{"formula": "Au3RhMn4", "sg": "I4/mmm, tetragonal", "xc": "PBEsol", "remark": "not the ground state", "compression modulus [GPa]": 139}
{"formula": "Ca2H2BrI", "sg": "P4mm, tetragonal", "case": "fixed Sr2H2BrI cell", "xc": "r2SCAN", "nearest-neighbor distance averaged over all atoms [Å]": 2.693, "average nearest-neighbor distance at the 4-coordinate Ca site [Å]": 2.412}
{"formula": "SrHOI", "sg": "P63mc, hexagonal", "xc": "LDA", "volume per atom [Å³ per atom]": 21.0}
{"formula": "Co2B", "sg": "I4/mcm, tetragonal", "case": "+0.8% equibiaxial strain in (001)", "measured": "unstrained Co2B (I4/mcm): volume 8.85 Å³/atom (diffraction)", "xc": "r2SCAN", "volume per atom [Å³ per atom]": 8.7}
{"formula": "NaO2F2", "sg": "C2/m, monoclinic", "xc": "AM05", "enthalpy of formation [eV atom⁻¹]": -1.11}
{"formula": "Mg3BN3", "sg": "P4/mmm, tetragonal", "xc": "HSE06", "computed band-gap energy [eV]": 1.20}
{"formula": "wurtzite AlAs", "case": "at 2 gigapascals", "measured": "AlAs (F-43m) at ambient pressure: smallest direct gap 3.02 eV (298 K, at zone centre)", "xc": "HSE06", "computed smallest direct gap [eV]": 2.634}
{"formula": "Ba4AsSe2I", "sg": "P2/m", "xc": "PBEsol", "enthalpy of formation [eV atom⁻¹]": -1.77}